Simulation summary

r2SCAN run on brown phase BaNd2CuO5 (remark: 4f levels left out) finished: calculated band gap Eg = 1.54 eV
r2SCAN+rVV10 run on RbNb2W13Bi2 (P4/nmm) finished: total magnetic moment per atom = 0.00 μB per atom
r2SCAN run on CdZn2O3 (Cc) finished: calculated minimum direct band gap = 0.57 eV
r2SCAN run on HfNb5S8 (Pm) finished: site magnetic moment (max.) = 0.43 μB, saturation magnetic polarisation Js = 0.00 T, magnitude of the spin polarization at the Fermi level = 0.00 %, energy advantage of parallel spin alignment over the best alternative arrangement = -12 meV per magnetic atom
r2SCAN+rVV10 run on Rb2HgBe15NiHf16Te16 (P1) (remark: with spin-orbit coupling) finished: energy above the lowest-energy combination of other phases = 35 meV atom⁻¹
r2SCAN run on ZrMnSi (Pnma) finished: mean atomic volume = 16.2 A^3/atom
r2SCAN run on LaPd3Si (Imma), (011) surface finished: E_vac − EF = 4.11 eV
r2SCAN run on Ba3La4Ge13 (Cmcm) finished: modulus of elasticity in shear = 20 GPa, E = 53 GPa
r2SCAN run on LaNbC2 (Pnma) finished: ρ = 6.73 g/cm³, energy above the lowest-energy combination of other phases = 99 meV atom⁻¹, cohesive energy of the solid = 6.77 eV atom⁻¹, total DOS at the Fermi energy = 0.17 per eV per atom
r2SCAN run on La2MoO6 (I41/acd) finished: mean atomic volume = 15.0 A^3/atom; vs experimental value: La2MoO6 (I-42m): volume = 14.85 Å³/atom (diffraction)
HSE06 run on Y2BeB2O7 (P-42_1m) finished: calculated band gap Eg = 7.08 eV
r2SCAN run on AlCr2VO6 (R3) finished: K0 = 238 GPa
HSEsol run on Sb2SiO5 (Cmc2_1) finished: calculated minimum direct band gap = 4.96 eV, bandgap calculated with spin–orbit coupling (SOC) = 4.60 eV, ρ = 3.26 g/cm³, energy above the lowest-energy combination of other phases = 62 meV atom⁻¹
r2SCAN+rVV10 run on CsTh2As3 (P-6m2) finished: ρ = 6.92 g/cm³, energy above the lowest-energy combination of other phases = 63 meV atom⁻¹, cohesive energy of the solid = 5.04 eV atom⁻¹
DD-r2SCANH with spin-orbit coupling run on YGaS2 (R-3m) finished: DD-r²SCANH Eg(min. direct) − Eg(fundamental) = 1.11 eV
r2SCAN+rVV10 run on cesium magnesium chloride (CsMgCl3) (P6_3/mmc) finished: mean atomic volume = 27.3 A^3/atom
PBEsol run on ZnAl31As31Po (R3m) finished: total magnetic moment per atom = 0.00 μB per atom
r2SCAN run on La3IrO7 (Cmcm) finished: OH adsorption free energy = -0.66 eV, OER overpotential = 1.08 V, ΔG_O* − ΔG_OH* = 1.03 eV, absolute deviation of ΔG_O − ΔG_OH from 1.6 eV = 0.57 eV
r2SCAN+rVV10 run on CsSn9Se12S6 (P-3m1) finished: modulus of elasticity in shear = 8 GPa, E = 21 GPa
r2SCAN run on CaNi2As2 (I4/mmm) finished: total magnetic moment per atom = 0.00 μB per atom
r2SCAN run on Cr6C5N (P-62m) finished: total magnetic moment per atom = 0.00 μB per atom
r2SCAN run on Zr12CdTlC6Te4 (P-6) finished: lowest Γ-point optical vibrational wavenumber = 60 cm-1, frequency of the highest optical mode at q = 0 neglecting LO–TO splitting = 530 cm-1
r2SCAN+rVV10, without spin-orbit coupling, at 300 K run on boron nitride (BN) (P6_3mc) finished: conduction-band density of states effective mass = 1.07 m₀, DOS effective mass md* for holes = 1.56 m₀
r2SCAN run on KCa2La2Fe2TiSbO12 (P-1) finished: E = 120 GPa